Q: What does vdW-DF-cx give for the Ba-Cd-Au-Ag compound BaCdAu2Ag (F222, #22)?
A: The volume is 24 Å³ per atom.

Task: estimate the PET-MAD-S 1.6+D3(BJ) (machine-learned potential) result for RaTe (radium telluride) (Fm-3m, #225).
Answer: volume 47 Å³ per atom

Task: estimate the PET-OMat-S (machine-learned potential) result for Cs2HgCl (cesium mercury chloride) (Cmcm, #63).
Answer: volume 50 Å³ per atom

Q: What does SevenNet-l3i5 (machine-learned potential) give for SrAg2O2 (I41/amd)?
A: The volume is 18 Å³ per atom.

Task: estimate the r2SCANh result for Mg4ZnS4Te (Imm2, #44).
Answer: volume 24 Å³ per atom

Q: What does DFT-PBEsol give for CdBe7S5Se3 (P3m1, #156) (+0.5% (0001) biaxial strain)?
A: The volume is 16 Å³ per atom.

Task: estimate the r2SCAN+SOC result for V2GaC (vanadium gallium carbide) (R3m, #160).
Answer: volume 12 Å³ per atom

Task: estimate the DFT-r2SCAN result for MgHg3SSe2Te (Cm) (-2.4% biaxial strain in the (100) plane).
Answer: volume 28 Å³ per atom

Q: What does MS-B86bl give for elpasolite (NaK2AlF6)?
A: The volume is 14 Å³ per atom.
As measured, it has a volume of 13.36 Å³/atom (diffraction).

Q: What does DFT (LDA) give for Hf3ZrCN3 (Pmmm, #47)?
A: The volume is 11 Å³ per atom.

Task: estimate the SevenNet-l3i5 (machine-learned potential) result for Pd6GeSi2 (P-6, #174).
Answer: volume 15 Å³ per atom

Q: What does PET-OMAD-S (machine-learned potential) give for GaAl2P3 (gallium aluminum phosphide) (Imm2, #44) (under 4 GPa pressure)?
A: The volume is 19 Å³ per atom.

Q: What does DFT-HSE06 give for CdCN2 (R-3m, #166) (-0.8% (11-20) biaxial strain)?
A: The volume is 13 Å³ per atom.
Measurements on unstrained CdCN2 (R-3m) find a volume of 13.10 Å³/atom (diffraction).

Task: estimate the DFT-HSE06 result for the Y-Sc-Al-Pb compound YSc3Al4Pb4 (Cm, #8).
Answer: volume 23 Å³ per atom

Q: What does DFT-HSE06 give for La2Rh4NiPdB2 (I4/mmm, #139) (uniaxial strain ∥ [001]: -1.5%)?
A: The volume is 15 Å³ per atom.

Task: estimate the rVV10 result for Sc3AsS2Se4 (Cm) (+1.5% uniaxial strain along [010]).
Answer: volume 24 Å³ per atom